{"compound": "rhombohedral ordered MnSi0.75Ge0.25", "space_group": "No. 146", "method": "SevenNet-0 (machine-learned potential)", "modulus of rigidity (Hill average) [GPa]": 58.81, "Hill-averaged Young's modulus [GPa]": 156.0, "elastic stiffness constant C11 [GPa]": 238.8, "elastic stiffness constant C12 [GPa]": 120.3, "elastic stiffness constant C13 [GPa]": 106.6, "elastic stiffness constant C33 [GPa]": 210.1}
{"compound": "monoclinic HfPtS4", "space_group": "No. 12", "method": "PET-OMat-S+D3(BJ) (machine-learned potential)", "modulus of rigidity (Hill average) [GPa]": 27.52, "Hill-averaged Young's modulus [GPa]": 69.00, "νH": 0.254}
{"compound": "Zn2SnO4", "space_group": "Pbam", "method": "MACE-MPA-0 (machine-learned potential)", "modulus of rigidity (Hill average) [GPa]": 57.01, "Hill-averaged Young's modulus [GPa]": 151.6}
{"compound": "orthorhombic ordered Hf0.5Zr0.5Si", "space_group": "No. 26", "method": "SevenNet-0 (machine-learned potential)", "modulus of rigidity (Hill average) [GPa]": 59.31, "Hill-averaged Young's modulus [GPa]": 156.5}
{"compound": "rhombohedral ScInAl2O6", "space_group": "No. 146", "method": "GGA-PBEsol", "modulus of rigidity (Hill average) [GPa]": 97.07, "Hill-averaged Young's modulus [GPa]": 251.4, "elastic stiffness constant C11 [GPa]": 357.5, "elastic stiffness constant C12 [GPa]": 159.1, "elastic stiffness constant C13 [GPa]": 120.0, "elastic stiffness constant C33 [GPa]": 330.1}
{"compound": "trigonal TaNbC", "space_group": "No. 156", "method": "PET-OMAD-S (machine-learned potential)", "modulus of rigidity (Hill average) [GPa]": 89.10, "Hill-averaged Young's modulus [GPa]": 234.2, "elastic stiffness constant C11 [GPa]": 384.8, "elastic stiffness constant C12 [GPa]": 109.5, "elastic stiffness constant C13 [GPa]": 132.0, "elastic stiffness constant C33 [GPa]": 372.8}
{"compound": "Ge3Sn3N8", "space_group": "Pm", "method": "MACE-MPA-0 (machine-learned potential)", "modulus of rigidity (Hill average) [GPa]": 43.76, "Hill-averaged Young's modulus [GPa]": 119.4, "highest Γ-point phonon frequency of the simulation cell [cm-1]": 768.2}
{"compound": "cubic Hf4Ni4PbSi3", "space_group": "No. 215", "method": "SevenNet-0 (machine-learned potential)", "modulus of rigidity (Hill average) [GPa]": 41.71, "Hill-averaged Young's modulus [GPa]": 114.9, "highest Γ-point phonon frequency of the simulation cell [cm-1]": 276.5, "formation energy referenced to the F-43m phases of HfNiSi and HfNiPb [meV per atom]": 25.89}
{"compound": "rhombohedral ZrSnGeSi3N8", "space_group": "No. 160", "method": "PET-MAD-S 1.6 (machine-learned potential)", "modulus of rigidity (Hill average) [GPa]": 139.4, "Hill-averaged Young's modulus [GPa]": 348.3, "elastic stiffness constant C11 [GPa]": 442.6, "elastic stiffness constant C12 [GPa]": 143.3, "elastic stiffness constant C13 [GPa]": 112.4, "elastic stiffness constant C33 [GPa]": 465.2}
{"compound": "orthorhombic Li9BiSb2", "space_group": "No. 71", "method": "PET-OMAD-S+D3(BJ) (machine-learned potential)", "modulus of rigidity (Hill average) [GPa]": 27.09, "Hill-averaged Young's modulus [GPa]": 65.37, "highest Γ-point phonon frequency of the simulation cell [cm-1]": 432.8, "formation energy referenced to the Fm-3m phases of Li3Sb and Li3Bi [meV per atom]": 1.188, "νH": 0.207, "longitudinal wave speed cL in a polycrystal [km s⁻¹]": 4.059}
{"compound": "orthorhombic ordered SrIn0.5Al3.5", "space_group": "No. 21", "method": "PET-OMat-S (machine-learned potential)", "modulus of rigidity (Hill average) [GPa]": 21.95, "Hill-averaged Young's modulus [GPa]": 57.59, "νH": 0.312}
{"compound": "orthorhombic CoWMo2Si8", "space_group": "No. 71", "method": "MACE-MPA-0 (machine-learned potential)", "modulus of rigidity (Hill average) [GPa]": 127.3, "Hill-averaged Young's modulus [GPa]": 321.6, "highest Γ-point phonon frequency of the simulation cell [cm-1]": 397.6}
{"compound": "InSb-I", "method": "GGA-PBE", "remark": "doubtful", "modulus of rigidity (Hill average) [GPa]": 13.94, "Hill-averaged Young's modulus [GPa]": 37.17, "elastic stiffness constant C11 [GPa]": 50.84, "elastic stiffness constant C12 [GPa]": 30.19, "elastic stiffness constant C44 [GPa]": 17.05, "νH": 0.333, "experiment": "shear modulus 24.2 GPa (zincblende, isotropic polycrystal average), Young's modulus 61.9 GPa (zincblende, isotropic polycrystal average), C11 69.18 GPa (zinc blende), C12 36.5 GPa (cubic), C44 30.2 GPa (single crystal, 300 K), Poisson's ratio 0.298 (isotropic average of measured elastic constants)"}
{"compound": "orthorhombic ZrTiN", "space_group": "No. 31", "method": "PET-OMat-S (machine-learned potential)", "modulus of rigidity (Hill average) [GPa]": 106.5, "Hill-averaged Young's modulus [GPa]": 266.5}
{"compound": "cubic DyLaCdZn", "space_group": "No. 216", "method": "SevenNet-l3i5 (machine-learned potential)", "modulus of rigidity (Hill average) [GPa]": 17.64, "Hill-averaged Young's modulus [GPa]": 47.54, "elastic stiffness constant C11 [GPa]": 67.23, "elastic stiffness constant C12 [GPa]": 44.17, "elastic stiffness constant C44 [GPa]": 23.46, "νH": 0.347}
{"compound": "cubic CoCu2", "space_group": "No. 225", "method": "MEAM (force field)", "modulus of rigidity (Hill average) [GPa]": 49.21, "Hill-averaged Young's modulus [GPa]": 127.5, "elastic stiffness constant C11 [GPa]": 162.2, "elastic stiffness constant C12 [GPa]": 75.10, "elastic stiffness constant C44 [GPa]": 53.41, "νH": 0.296}
{"compound": "monoclinic Pb2Ge2TeSe3", "space_group": "No. 8", "method": "DFT-LDA", "modulus of rigidity (Hill average) [GPa]": 20.38, "Hill-averaged Young's modulus [GPa]": 53.40, "highest Γ-point phonon frequency of the simulation cell [cm-1]": 167.8, "νH": 0.310, "longitudinal wave speed cL in a polycrystal [km s⁻¹]": 3.191, "isotropic aggregate VS [km s⁻¹]": 1.675}
{"compound": "orthorhombic Co2NiCu2", "space_group": "No. 71", "method": "EAM (force field)", "modulus of rigidity (Hill average) [GPa]": 67.08, "Hill-averaged Young's modulus [GPa]": 176.0, "νH": 0.312, "longitudinal wave speed cL in a polycrystal [km s⁻¹]": 5.256, "isotropic aggregate VS [km s⁻¹]": 2.746, "Debye temperature ΘD from the average sound velocity [K]": 407.1}
{"compound": "monoclinic HfZr3Ge2Si6", "space_group": "No. 5", "method": "PET-OMat-S (machine-learned potential)", "modulus of rigidity (Hill average) [GPa]": 80.49, "Hill-averaged Young's modulus [GPa]": 196.9, "highest Γ-point phonon frequency of the simulation cell [cm-1]": 329.0, "formation energy referenced to the C2 phases of Hf2GeSi3 and Zr2GeSi3 [meV per atom]": -0.177}
{"compound": "cubic CdSe", "space_group": "No. 216", "method": "GGA-PBEsol", "modulus of rigidity (Hill average) [GPa]": 15.61, "Hill-averaged Young's modulus [GPa]": 42.62, "elastic stiffness constant C11 [GPa]": 64.55, "elastic stiffness constant C12 [GPa]": 46.59, "elastic stiffness constant C44 [GPa]": 22.61, "νH": 0.365, "experiment": "CdSe (F-43m): Young's modulus 53 GPa (film, on GaSb (211)B substrate, nanoindentation); CdSe (P63mc): shear modulus 15.29 GPa (polycrystal, 295 K, from pulse-echo speeds of sound), Poisson's ratio 0.37"}
{"compound": "monoclinic Sb4Se3Te2S", "space_group": "No. 8", "method": "PET-MAD-S 1.6+D3(BJ) (machine-learned potential)", "modulus of rigidity (Hill average) [GPa]": 17.59, "Hill-averaged Young's modulus [GPa]": 44.21, "highest Γ-point phonon frequency of the simulation cell [cm-1]": 235.9, "formation energy referenced to the P-1 phases of Sb4Se3Te3 and Sb4Se3S3 [meV per atom]": 10.95, "νH": 0.257}
{"compound": "Zr2Rh2BiSb", "space_group": "R3m", "method": "PET-MAD-S 1.6 (machine-learned potential)", "modulus of rigidity (Hill average) [GPa]": 53.28, "Hill-averaged Young's modulus [GPa]": 141.3, "elastic stiffness constant C11 [GPa]": 206.8, "elastic stiffness constant C12 [GPa]": 100.3, "elastic stiffness constant C13 [GPa]": 100.5, "elastic stiffness constant C33 [GPa]": 203.4}
{"compound": "rhombohedral GaAlPSb", "space_group": "No. 160", "method": "PET-MAD-S 1.6 (machine-learned potential)", "modulus of rigidity (Hill average) [GPa]": 33.42, "Hill-averaged Young's modulus [GPa]": 85.08, "elastic stiffness constant C11 [GPa]": 111.5, "elastic stiffness constant C12 [GPa]": 41.01, "elastic stiffness constant C13 [GPa]": 31.56, "elastic stiffness constant C33 [GPa]": 131.5}
{"compound": "cubic ordered AlAs0.25P0.75", "space_group": "No. 221", "method": "GFN1-xTB (tight binding)", "modulus of rigidity (Hill average) [GPa]": 41.46, "Hill-averaged Young's modulus [GPa]": 107.8, "highest Γ-point phonon frequency of the simulation cell [cm-1]": 293.6, "formation energy referenced to the Fm-3m phases of AlAs and AlP [meV per atom]": -31.75, "νH": 0.300, "longitudinal wave speed cL in a polycrystal [km s⁻¹]": 6.551}